Computed values

When tetragonal MgCu2SnTe4 in I-4, #82 is calculated with DFT (PBEsol), the atomic volume is 29.3 A^3/atom.
When cubic Hf2Cu in Fd-3m, #227 is calculated with DFT (PBE), the atomic volume is 20.7 A^3/atom. As measured, Hf2Cu (I4/mmm) has a volume of 18.64 Å³/atom (diffraction).
We ran TPSS on tetragonal SnC3 in P-4m2, #115 and found that its atomic volume is 10.5 A^3/atom.
When kagome iron germanide (spin polarisation off) is calculated with DFT (PBEsol), the atomic volume is 13.7 A^3/atom. Experiment gives FeGe (P213) a volume of 12.89 Å³/atom (diffraction).
We ran PET-MAD-S 1.6 (machine-learned potential) on β-gallium(III) selenide (biaxially strained by -2.25% in the (001) plane) and found that its atomic volume is 24.3 A^3/atom. In the lab, unstrained Ga2Se3 (Cc) shows a volume of 24.56 Å³/atom (diffraction).
When W2S3Se in P3m1 is calculated with r2SCAN+D3(BJ), the atomic volume is 18.6 A^3/atom.
We ran SevenNet-l3i5 (machine-learned potential) on In2AlGaN4 in P3m1 (-1.6% uniaxial strain along [11-20]) and found that its atomic volume is 13.5 A^3/atom.
When RbLiSO in P3m1 is calculated with DFT (PBE), the atomic volume is 23.5 A^3/atom.
We ran DFT (PBEsol) on YScAl2O6 in P-3m1 (-2.4% biaxial strain in the (10-10) plane) and found that its atomic volume is 10.7 A^3/atom.
We ran optB88-vdW on AgBS2 in Pmc21 and found that its atomic volume is 19.8 A^3/atom.
When SnSi2CGe2 in Imm2 (+2.4% biaxial strain in the (001) plane) is calculated with DFT (PBEsol), the atomic volume is 19.5 A^3/atom.
When trigonal B2NP in P3m1, #156 (uniaxial strain ε = -0.5% along [1-100]) is calculated with BLYP, the atomic volume is 9.1 A^3/atom.
When θ-tantalum nitride (biaxially strained by -1% in the (0001) plane) is calculated with LAK, the atomic volume is 10.9 A^3/atom. In the lab, unstrained TaN (P-6m2) shows a volume of 10.78 Å³/atom (diffraction).
We ran DFT-LDA on Co2Ni5Al7 in P2/m and found that its atomic volume is 11.3 A^3/atom.
When monoclinic TaWN2 in Cm, #8 (biaxially strained by +1.6% in the (001) plane) is calculated with r2SCAN meta-GGA, the atomic volume is 12.5 A^3/atom.
We ran r2SCAN meta-GGA on orthorhombic BaSrHfTiO6 in Pmm2, #25 and found that its atomic volume is 13.4 A^3/atom.
We ran DFT-LDA on tetragonal HfW2VN2 in P4mm, #99 and found that its atomic volume is 11.7 A^3/atom.
We ran DFT (PBEsol) on NiAgAl3 in P3m1 and found that its atomic volume is 15.3 A^3/atom.
We ran MACE-MPA-0 (machine-learned potential) on hexagonal AlV in P-6m2, #187 and found that its atomic volume is 14.6 A^3/atom.
When CSiO4 in P-6m2 is calculated with SevenNet-0+D3(BJ) (machine-learned potential), the atomic volume is 13.6 A^3/atom.
When Ga5SbP4As2 in Cm is calculated with PET-OMat-S (machine-learned potential), the atomic volume is 23.1 A^3/atom.
When orthorhombic Sr2HfTiO6 in Amm2, #38 (uniaxial strain ε = -2% along [010]) is calculated with SevenNet-0 (machine-learned potential), the atomic volume is 13.3 A^3/atom.
When Sn2Si5Ge7 in Imm2 (Imm2 order with 43% unlike pairs) is calculated with r2SCAN meta-GGA, the atomic volume is 23.2 A^3/atom.
When AlB7P8 in P-6m2 (at 6 GPa) is calculated with PBE+D3(BJ), the atomic volume is 14.1 A^3/atom.